First-principles data

LDA predicts that LiAg7 (Fm-3m, #225) (-0.8% [110] uniaxial strain) has a ρ of 10.06 g/cm³, an average nearest-neighbor distance ⟨d_NN⟩ of 2.792 angstrom, a minimum distance from Ag to its nearest neighbors of 2.792 angstrom, a maximum distance from Ag to its first-shell neighbors of 2.816 angstrom and an average Poisson strain of 0.272 %.
PBE predicts that fcc cobalt (AFM, alternating (001) planes) (remark: doubtful: it includes the strain energy of another functional's geometry) has an E − E(FM start) of 286.3 meV per Co atom.
r2SCAN predicts that Na2VSiO5 (P4/nmm) has a highest spin magnetic moment among all atomic sites of 1.010 μ_B.
PBEsol gives Al2P3 (C2/m, #12) an average distance from the Al site to its 2 nearest neighbors of 2.499 angstrom.
rev-vdW-DF2 predicts that HfTaSi2 (P4/mmm, #123) has a volume of 17.9 Å³/atom.
HSE06@PBE predicts that ordered Al0.5In0.5GaO3 (P-3m1, #164) (-1.5% (10-10) biaxial strain) (remark: doubtful: the step to a band edge, which was taken from another method's bands, may not hold here) has a computed E_gap of 3.66 eV.
HSE06 predicts that 8H-silicon carbide (+0.75% [11-20] uniaxial strain) has a computed E_gap of 2.61 eV. In the lab, unstrained SiC (8H, P63mc) shows a band gap of 2.86 eV (indirect, exciton gap).
PBE gives iron palladium (Pm-3m, #221) (remark: not the ground state) a net magnetization of 1.70 μB per atom. In the lab, Fe0.5Pd0.5 (alloy, Fm-3m) shows a saturation moment per atom of 1.586 μB.
r2SCAN predicts that Sc2InN3 (Immm, #71) has a conduction-band effective mass of 0.45 mₑ.
PBEsol gives Au4NCl (I-4m2, #119) a volume of 17.8 Å³/atom.
PBEsol predicts that In3ScN4 (P3m1) (on the lattice of In3AlN4) has a conduction-band effective mass of 0.13 mₑ.
MACE-MPA-0 (machine-learned potential) gives PbTiO2S (P4/mmm, #123) a volume of 15.7 Å³/atom.
MACE-MPA-0 (machine-learned potential) gives Sr2PbSnO6 (Fm-3m) a volume of 14.8 Å³/atom.
PBEsol gives BaPbTi2O6 (Amm2, #38) (at 9 GPa) a computed E_gap of 1.92 eV.
PBEsol predicts that Heusler MnCo2Si (Fm-3m, #225) (at 7.5 GPa) has a density of electronic states g(E) within roughly 0.2 eV on either side of the Fermi level of 0.297 states/eV per atom, a ⟨v_F⟩ of 5.230 10⁵ m/s, a spin polarization near the Fermi level of 93.29 %, a highest spin magnetic moment among all atomic sites of 2.906 μ_B, an intraband plasma frequency ω_p (isotropic average) of 4.761 eV and a directionally averaged resistivity–mean free path product of 12.52 10⁻¹⁶ Ω m². Experiment gives MnCo2Si (Heusler, Fm-3m) at ambient pressure an ordered moment of 3.57 μB (for Mn).
PBE+D2 predicts that selenium (C2/m, #12) has a volume of 22.3 Å³/atom. When Se (P21/c) is measured, the volume is 29.81 Å³/atom (299 K, diffraction).
r2SCAN gives ordered Hf1.5Zr1.5N2O3 (Cm, #8) (+2% [010] uniaxial strain) (remark: doubtful) a hole conductivity effective mass (directional harmonic mean) of 1.727 mₑ.
MACE-MPA-0 (machine-learned potential) gives In5BN3P3 (Cm, #8) a formation energy of 0.14 eV per atom.
PBEsol predicts that TiWTe8 (P422, #89) (-2.4% (001) biaxial strain) (remark: doubtful) has an E_strained − E_unstrained of 12.95 meV/atom.
PBE+D3(BJ) gives ordered Al0.5In0.5GaS3 (R3, #146) (strained +1.8% in shear between [0001] and [1-100]) a conduction-band effective mass of 0.11 mₑ.
HSE06@PBE gives Ca2AsCl (P3m1, #156) (+3% (0001) biaxial strain) a computed min. direct gap of 2.513 eV.
PBE gives Mg2CdZnS4 (I-42m) (+1.2% biaxial strain in the (001) plane) an a-axis lattice constant of 5.781 angstrom, a c lattice constant of 11.08 angstrom, a ρ of 3.181 g/cm³, an average nearest-neighbor distance ⟨d_NN⟩ of 2.423 angstrom, a minimum distance from Cd to its nearest neighbors of 2.576 angstrom and a maximum distance from Cd to its first-shell neighbors of 2.576 angstrom.
LAK gives Tl2SbBi (P4/mmm) a density of electronic states g(E) within roughly 0.2 eV on either side of the Fermi level of 0.385 states/eV per atom.
PBEsol predicts that a sheet of TaMoTe4 (ε_biax = +1% in plane) has a density of electronic states g(E) within roughly 0.2 eV on either side of the Fermi level of 0.744 states/eV per atom.
PET-OMat-S+D3(BJ) (machine-learned potential) gives zinc germanium nitride (P2_1/c, #14) an E − E(Pna21) of 84.95 meV/atom.
rev-vdW-DF2 predicts that Al2CTe (R3m, #160) (strained +1.5% in shear between [1-100] and [0001]) has a frequency of the lowest Γ-point optical mode (negative values denote imaginary frequencies) of 110.1 cm-1.
LDA gives rutile tin dioxide (+1.5% (110) biaxial strain) a conduction-band effective mass of 0.16 mₑ. Experiment gives unstrained SnO2 (P42/mnm) an electron mass of 0.3 m_e (density-of-states).
PBE+U predicts that NaFeF3 (Cmcm) (spins alternating (001) planes) has a highest spin magnetic moment among all atomic sites of 3.640 μ_B. Experiment gives NaFeF3 (Pnma) an ordered moment of 4.25 μB (for Fe, at 2 K, by neutron diffraction, on a powder).
r2SCAN gives a sheet of In6Se5S (-2% uniaxial strain along the shortest lattice vector) an E_strained − E_unstrained of 2.457 meV/atom and a uniaxial stress as force per unit width (positive for tension) of -1.151 N/m.
PBEsol gives a sheet of TiVSe2Te2 (ε_biax = +2% in plane) a density of electronic states g(E) within roughly 0.2 eV on either side of the Fermi level of 0.547 states/eV per atom, a spin polarization near the Fermi level of 55.04 %, a highest spin magnetic moment among all atomic sites of 1.246 μ_B, an E_strained − E_unstrained of 5.572 meV/atom and an average in-plane stress (tensile positive) of 1.281 N/m.
SevenNet-0+D3(BJ) (machine-learned potential) predicts that Mg2ZrSiO6 (R3, #146) has a B_0 of 146 GPa.
PBEsol predicts that FeCo3Ni (Cm, #8) (-0.75% (001) biaxial strain) has an a-axis lattice constant of 8.074 angstrom, a b-axis length of 2.435 angstrom, a c lattice constant of 6.049 angstrom, a ρ of 9.252 g/cm³, an average nearest-neighbor distance ⟨d_NN⟩ of 2.428 angstrom and a minimum distance from Co to its nearest neighbors of 2.421 angstrom.